DFT results

Q: What does EAM (force field) give for MgAgCu2 in I4/mmm?
A: The volume is 16.0 Å³ per atom.

Q: What does r2SCAN give for trigonal Al3BP3Sb in P3m1, #156 (P = 2 GPa)?
A: The density of states within about 0.2 eV of the Fermi level is 0.133 states/eV per atom.

Task: estimate the r2SCAN result for EuY2O4I in P4/mmm.
Answer: elastic constant C44 2.74 GPa, largest spin moment on one atom 6.073 μB and Poisson's ratio (Hill average) 0.343

Task: estimate the PET-MAD-S 1.6 (machine-learned potential) result for cubic CdHfF6 in Fm-3m, #225.
Answer: volume 18.7 Å³ per atom

Q: What does r2SCAN give for Cu2InGaO4 in C2/m?
A: The density is 6.354 g/cm³, the mean distance to the nearest neighbour is 1.896 Å, the lattice constant a is 11.62 Å, the lattice constant b is 3.127 Å, the lattice constant c is 5.465 Å and the β of the conventional cell is 98.52 °.

Task: estimate the r2SCAN result for KRbIn2As2O in Cm (+1.5% shear strain between [010] and [100]) (remark: without LO-TO splitting).
Answer: top optical phonon 583 cm⁻¹

Task: estimate the PBEsol result for ZrNiP in P-6m2.
Answer: density of states within about 0.2 eV of the Fermi level 0.606 states/eV per atom, mean Fermi velocity 3.916 10⁵ m/s, shear modulus (Hill average) 105.7 GPa, Young's modulus (Hill average) 267.4 GPa, elastic constant C11 367.0 GPa and elastic constant C12 153.8 GPa

Q: What does TM give for trigonal HfReS2Te2 in P3m1, #156?
A: The density of states within about 0.2 eV of the Fermi level is 0.602 states/eV per atom.

Q: What does r2SCAN give for orthorhombic Pt5Pb in Cmmm, #65?
A: The density is 19.81 g/cm³, the mean distance to the nearest neighbour is 2.800 Å, the lattice constant a is 4.145 Å, the lattice constant b is 12.10 Å, the lattice constant c is 3.956 Å and the mean distance from the Pb site to its 12 nearest neighbours is 2.875 Å.

Task: estimate the SevenNet-0 (machine-learned potential) result for trigonal Fe2Ga2Ge in P-3m1, #164 (remark: not the ground state).
Answer: shear modulus (Hill average) 23.10 GPa, Young's modulus (Hill average) 63.70 GPa, elastic constant C11 120.4 GPa, elastic constant C12 88.65 GPa, elastic constant C13 52.70 GPa and elastic constant C33 159.4 GPa

Task: estimate the HSE06+BSE result for rhombohedral COTe in R3m, #160.
Answer: binding energy of the lowest direct exciton 2.633 eV and energy of the lowest bright exciton 3.352 eV

Q: What does r2SCAN give for SrCo2Pb2 in I4/mmm (on the lattice of SrCo2Sn2)?
A: The lowest optical phonon at the zone centre (negative if imaginary) is 57.95 cm⁻¹.

Task: estimate the evGW@r2SCAN result for monoclinic Mg2ZnC3N6 in C2/m, #12.
Answer: calculated band gap 6.01 eV

Task: estimate the LDA result for monoclinic rubidium hydrosulfide in P21/m, #11 ((010) plane strained biaxially by -1.5%).
Answer: volume 23.4 Å³ per atom

Task: estimate the HISS result for rhombohedral VRh3 in R-3m, #166.
Answer: volume 13.1 Å³ per atom
In experiments on VRh3 (Pm-3m), the volume is 13.66 Å³/atom (diffraction).

Task: estimate the TPSS result for orthorhombic Ti2LiAl3 in Cmmm, #65 (keeping the Ti2ZnAl3 lattice).
Answer: density of states within about 0.2 eV of the Fermi level 0.544 states/eV per atom

Task: estimate the LDA result for cubic AgNi4Sn in F-43m, #216.
Answer: density of states within about 0.2 eV of the Fermi level 1.083 states/eV per atom

Task: estimate the SCAN+rVV10 result for LaCoAs in I41md.
Answer: net moment 0.33 μB per atom

Task: estimate the PBEsol result for cubic calcium hexafluoroplumbate in Fm-3m, #225.
Answer: volume 19.9 Å³ per atom

Q: What does r2SCAN give for CdO in R3m?
A: The density is 6.539 g/cm³, the mean distance to the nearest neighbour is 2.194 Å, the lattice constant a is 3.608 Å, the lattice constant c is 34.71 Å and the mean distance from the Cd site to its 4 nearest neighbours is 2.196 Å.
As measured, CdO (Fm-3m) has a density of 8.238 g/cm³.

Task: estimate the PBEsol result for PdSn2 in Pnnm.
Answer: resistivity at 300 K 17.6 μΩ cm

Q: What does PBEsol give for monoclinic silver metagermanate in Cc, #9?
A: The energy of formation is -0.80 eV per atom.

Q: What does PBEsol give for orthorhombic Rb4HCl3 in Cmmm, #65?
A: The lowest optical phonon at the zone centre (negative if imaginary) is 40.91 cm⁻¹, the mean electronic relative permittivity is 2.498 and the long-wavelength refractive index (mean over directions) is 1.580.

Task: estimate the r2SCAN result for trigonal MnPt2Ni9 in P-3m1, #164.
Answer: net moment 0.97 μB per atom

Q: What does PBEsol give for cubic Sr6AlFeO2 in Fm-3m, #225 (-1.5% axial strain in the [111] direction) (remark: without LO-TO splitting)?
A: The top optical phonon is 307 cm⁻¹.

Task: estimate the r2SCAN result for tetragonal AlBAs2 in P-4m2, #115 (+1.6% axial strain in the [001] direction).
Answer: mean transverse strain -0.427 %

Task: estimate the SCAN+rVV10 result for Sc2IrCo in Fm-3m.
Answer: energy of formation -0.86 eV per atom

Task: estimate the PBEsol+DMFT result for trigonal HfVSe3Te in P3m1, #156.
Answer: largest lasting moment of a d shell in the paramagnet 1.326 μB, largest instantaneous moment of a d shell 2.125 μB and mass enhancement of the quasiparticles 2.179

Q: What does PBEsol give for Al2BP2As in P3m1?
A: The bulk modulus is 95 GPa.

Q: What does PBEsol give for orthorhombic ordered Sn0.125Si0.875 in Pmm2, #25 (keeping the GeSi7 lattice)?
A: The mean distance to the nearest neighbour is 2.332 Å and the mean distance from the Sn site to its 4 nearest neighbours is 2.506 Å.

Task: estimate the RPA@r2SCAN result for rhombohedral Ta3W2 in R-3m, #166.
Answer: energy of formation -0.07 eV per atom

Q: What does PBEsol give for orthorhombic BaPb2F6 in Immm, #71 (P = 10 GPa)?
A: The volume is 16.0 Å³ per atom.